DFT results

Within r2SCAN+rVV10, TiWO5 in Pm (+1% biaxial strain in the (001) plane) is found to have a calculated smallest valence-to-conduction band gap at the same k-point of 1.825 eV.

Within DFT-r2SCAN, CuSbS2 in R-3m (remark: doubtful: the gap is so narrow that the bands may be crossed or inverted) is found to have a calculated smallest valence-to-conduction band gap at the same k-point of 0.807 eV. When CuSbS2 (Pnma) is measured, the smallest direct gap is 1.45 eV (powder, diffuse reflectance).

Within DFT-PBEsol, Zr3N4 in Fd-3m is found to have a calculated smallest valence-to-conduction band gap at the same k-point of 0.677 eV. When Zr3N4 (cubic Th3P4 type, I-43d) is measured, the band gap is 1.6 eV (direct; spectroscopy combined with theory, soft X-ray spectroscopy).

forsterite (magnesium orthosilicate) in Pnma, No. 62 was studied in DFT (LDA), where its calculated smallest valence-to-conduction band gap at the same k-point equals 4.592 eV. Measurements on it find a band gap of 8.4 eV (forsterite, single crystal).

spinel silicon nitride (biaxially strained by -0.8% in the (110) plane) was studied in HSE06@PBE, where its calculated smallest valence-to-conduction band gap at the same k-point equals 4.692 eV. Measurements on unstrained Si3N4 (γ, spinel, Fd-3m) find a band gap of 5.05 eV.

corundum-type In2O3 in R-3c (+3% uniaxial strain along [0001]) was studied in DFT-PBEsol, where its calculated smallest valence-to-conduction band gap at the same k-point equals 1.081 eV. Measurements on unstrained In2O3 (Ia-3) find a band gap of 2.6 eV.

Within GLLB-SC, Sn3SiO8 in P2/m is found to have a calculated smallest valence-to-conduction band gap at the same k-point of 3.651 eV.

rhombohedral InGaO₂ in R3m, No. 160 was studied in PBE+D3 (remark: doubtful: the gap is so narrow that the bands may be crossed or inverted), where its calculated smallest valence-to-conduction band gap at the same k-point equals 0.330 eV.

Within DFT-r2SCAN, LiNbO3-type manganese titanate (biaxially strained by -1.5% in the (0001) plane) is found to have a calculated smallest valence-to-conduction band gap at the same k-point of 1.554 eV.

tetragonal Tl₃GeF₇ in P4/mbm, No. 127 was studied in PBE0@PBE, where its calculated smallest valence-to-conduction band gap at the same k-point equals 5.479 eV.

Within DFT-r2SCAN, cubic CsSnBr3 in Pm-3m is found to have a calculated smallest valence-to-conduction band gap at the same k-point of 0.514 eV.

Within HSEsol, BaSc2SnO6 in R32 is found to have a calculated smallest valence-to-conduction band gap at the same k-point of 2.522 eV.